Computed values

formula; symmetry; case; functional; atomic volume [Å³ per atom]; lab value
chalcopyrite CdSnP2; I-42d; -; PET-OMAD-S (machine-learned potential); 25.0; -
MgNb2Ti; P4/mmm; -; HSE06; 18.4; -
SnBr3; C2/m; -; rVV10; 38.5; -
Ba3Y4O9; R3; -; MACE-MPA-0 (machine-learned potential); 17.6; -
Cd2SeS; P-4m2; 2 + 2 superlattice; PBEsol+D3; 26.1; -
ScNaO2; R-3m; -; PBEsol; 14.1; -
MoRu2IrAl2; I4mm; -; vdW-DF-cx; 13.8; -
CuHg2AlS4; I-42m; -; TM; 21.7; -
MgZn2Be3As3H3; R3; -; PBEsol; 12.5; -
ordered Hf0.5Zr0.5V5; C2/m; +1.6% biaxial strain parallel to (001); HSE06; 14.9; -
Ag2HgSnSe4; I-42m; -; r2SCAN+D3(BJ); 27.7; Ag2HgSnSe4 (Pmn21): volume 27.13 Å³/atom (diffraction)
RbCsK3F5; Cm; -; HSE06; 21.8; -
Al4NP3; Amm2; -; PBEsol; 17.5; -
RbTlS2; P-6m2; -; PBEsol; 30.7; -
Fr2Li2ZnCuPo4; C222; -; HSE06; 34.0; -
TaTi3C2Si2; Pmm2; -; r2SCAN+SOC; 13.8; -
CoSe (cobalt monoselenide); P6_3/mmc; -; r2SCAN+rVV10; 14.3; volume 15.12 Å³/atom (diffraction)
Mg2SSe; P-4m2; -1.2% uniaxial strain along [001]; vdW-DF2; 26.1; -
CaTlSbBr6; P312; -; r2SCAN; 37.4; -
Zr2S; P6_3/mmc; uniaxially strained by -0.75% along [0001]; r2SCAN+SOC; 20.4; -
1T-MnSe2; P-3m1; +0.75% biaxial strain in the (0001) plane; optB86b-vdW; 20.0; unstrained MnSe2 (Pa-3): volume 22.02 Å³/atom (diffraction)
ε-Au3In; -; uniaxially strained by -3% along [001]; HSE06; 18.3; unstrained Au3In (Pmmn): volume 17.98 Å³/atom (diffraction)
Sc5InN6; P2/m; -; optPBE-vdW; 11.8; -
CaScNi2Ga2; P-3m1; -; LDA; 16.8; -